Simulation summary

* In2GaP3 (space group P3m1, #156), -1% biaxial strain in the (0001) plane: HSE06@PBE calculated smallest direct gap 1.177 eV
* MgCr4O8 (space group F-43m), -0.5% biaxial strain in the (001) plane: PET-OMat-S (machine-learned potential) volume 11.5 Å³ per atom
* cubic perovskite CaNbO3 (space group Pm-3m): MACE-MPA-0 (machine-learned potential) bulk modulus 191 GPa
* Na3ScF2Cl4 (space group I4/mmm, #139): r2SCAN lattice constant a 8.584 Å, lattice constant c 8.087 Å, density 1.637 g/cm³, mean distance to the nearest neighbour 2.347 Å
* WZ InP: PBEsol volume 25.4 Å³ per atom [lab value: InP (F-43m): volume = 25.27 Å³/atom (diffraction)]
* Zr2PbO3 (space group P-6m2, #187), at 3 GPa: PBEsol change in volume -3.378 %
* wurtzite AlN, +1.5% biaxial strain in the (0001) plane: PBE static dielectric constant 9.0 [lab value: unstrained AlN (hexagonal, P63mc): static permittivity = 8.9 (at 1 MHz)]
* Sc3AlN4 (space group R-3m): WC calculated smallest direct gap 1.431 eV
* NaLaZr2O6 (space group I-42m, #121): SevenNet-0 (machine-learned potential) formation energy -3.14 eV per atom
* Ga3B3N4As2 (space group P3m1, #156): rev-vdW-DF2 volume 12.5 Å³ per atom
* ZnCdSn4O6 (space group Cm, #8): PBE volume 17.9 Å³ per atom
* Cs2PdAuF6 (space group Fm-3m, #225): PBE density 6.212 g/cm³, mean distance to the nearest neighbour 2.362 Å, lattice constant a 9.006 Å, mean distance from the Au site to its 6 nearest neighbours 2.379 Å
* ScTaFe3Pt3 (space group P-4m2), +1% biaxial strain in the (001) plane: PBE lattice constant a 3.886 Å, lattice constant c 7.852 Å, density 13.70 g/cm³, mean distance to the nearest neighbour 2.696 Å, shortest distance from Sc to its first shell of neighbours 2.748 Å, longest distance from Sc to its first shell of neighbours 2.861 Å
* In2PSb (space group P-4m2, #115), at 3 GPa: PBE volume 29.4 Å³ per atom
* Nb2Si3C3Sn2 (space group P3m1, #156): r2SCAN (remark: doubtful: it includes the strain energy of another functional's geometry) formation energy 0.42 eV per atom
* Y5Pb3 (space group P6_3/mcm, #193), +2% biaxial strain in the (10-10) plane: r2SCAN lattice constant c 6.794 Å, density 7.307 g/cm³, mean distance to the nearest neighbour 3.144 Å, shortest distance from Y to its first shell of neighbours 3.088 Å, longest distance from Y to its first shell of neighbours 4.035 Å, strain normal to the (10-10) plane -0.983 %
* Ti2N2O (space group Cmc21): PBE bulk modulus 101 GPa
* 4H-GeC (space group P63mc), -1% biaxial strain in the (0001) plane: r2SCAN strain normal to the (0001) plane 0.199 %
* PbFePO5 (space group C2/m, #12): r2SCAN net magnetic moment 0.00 μB per atom
* Mo3ReS4Se4 (space group P3m1, #156): PBE+D3(BJ) lattice constant a 3.229 Å, lattice constant c 24.55 Å, density 6.877 g/cm³, mean distance to the nearest neighbour 2.450 Å, shortest distance from Se to its first shell of neighbours 2.517 Å, longest distance from Se to its first shell of neighbours 2.525 Å
* Nb4CN3 (space group Cmmm, #65), on the lattice of Hf4CN3: PBEsol mean distance to the nearest neighbour 2.228 Å, mean distance from the Nb site to its 6 nearest neighbours 2.269 Å
* delta-WN: PBEsol volume 10.1 Å³ per atom [lab value: volume = 10.23 Å³/atom (diffraction)]
* ZrTiV2N4 (space group P2/m, #10), +2.4% biaxial strain in the (001) plane: MACE-MPA-0 (machine-learned potential) energy relative to the unstrained cell 11.46 meV/atom, mean in-plane stress, positive in tension 7.717 GPa
* SnGe9 (space group R3m, #160), -2.4% uniaxial strain along [1-100]: PBEsol (remark: doubtful: the k-mesh, or the interpolation on it, may be too coarse) density of states within about 0.2 eV of the Fermi level 0.052 states/eV per atom